Computed values

At the HSE06 level, yttrium sulfofluoride (YSF) (Pnma) (-3% biaxial strain in the (001) plane) shows a calculated band gap of 3.99 eV.

At the PBEsol level, In2GaAlAs3P (Cm) (+2% biaxial strain in the (001) plane, other dimensions held) shows a calculated band gap of 0.26 eV.

At the HSE06 level, SbRh3 (Pm-3m) (+2.4% biaxial strain in the (001) plane, other dimensions held) shows a calculated band gap of 0.00 eV.

According to HSE06, RhSc2AlS6 (R-3) has a calculated band gap of 1.44 eV.

According to HSE06, ordered Hg0.5Zn0.5Se (I-42d) (at 4.5 GPa) has a calculated band gap of 1.13 eV.

At the HSE06 level, InSn2Sb (R3m) shows a calculated band gap of 0.00 eV.

According to SCAN0, LaFCl2 (C2/c) (on the lattice of TbFCl2) has a calculated band gap of 7.49 eV.

According to PBEsol, MgZn4Se2Te3 (I-4m2) (+2.4% uniaxial strain along [001]) has a calculated band gap of 1.06 eV.

At the r2SCAN+rVV10 level, MgYAu2Cd2 (P-3m1) (+1.5% biaxial strain in the (0001) plane, other dimensions held) shows a calculated band gap of 0.00 eV.

At the HSE06 level, ordered RbLiSe0.5Te0.5 (P4mm) (on the lattice of K2Li2SeTe) shows a calculated band gap of 3.36 eV.

According to r2SCANh+SOC, ordered Mg0.25Hg0.75Se (I-42m) has a calculated band gap of 0.68 eV.

According to rev-vdW-DF2, 3R-molybdenum(IV) selenide (R3m) (-2.4% uniaxial strain along [0001], other dimensions held) has a calculated band gap of 0.70 eV. As measured, MoSe2 (R3m) has an optical gap of 1.54 eV (nanostructure, 1 layer, photoluminescence).

At the r2SCAN level, Ti3ZnN2 (P63/mmc) shows a calculated band gap of 0.00 eV.

According to PBEsol, Zr2InAl (P4/mmm) (-1% biaxial strain in the (100) plane) has a calculated band gap of 0.00 eV.

According to HSE06, ordered Hf0.5Zr0.5Mo (Fm-3m) (on the lattice of HfTaMo2) has a calculated band gap of 0.00 eV.

At the HSE06 level, ordered Ba0.5Sr0.5CaOSe (P3m1) shows a calculated band gap of 3.63 eV.

At the ωB97X level, Rb2Ag2SeTe (P-6m2) (-1% biaxial strain in the (10-10) plane) shows a calculated band gap of 4.75 eV.

At the DD-RSH-CAM level, dicalcium nitride hydride (Ca2NH) (R-3m) shows a calculated band gap of 3.59 eV.

According to HSE06, NaAgHgGeSSe3 (P1) has a calculated band gap of 1.22 eV.

At the r2SCANh level, Te2P2Se (R-3m) (on the lattice of Te2As2Se) shows a calculated band gap of 0.51 eV.

According to HSE06, ZrIrCuZn (I-4m2) has a calculated band gap of 0.00 eV.

At the HSE06+D3 level, MgPSe3 (R-3) shows a calculated band gap of 3.07 eV.

At the TASK level, CaSnS2 (P4/mmm) shows a calculated band gap of 0.19 eV.

At the r2SCAN+SOC level, ZrTaNb2N4 (P4mm) shows a calculated band gap of 0.00 eV.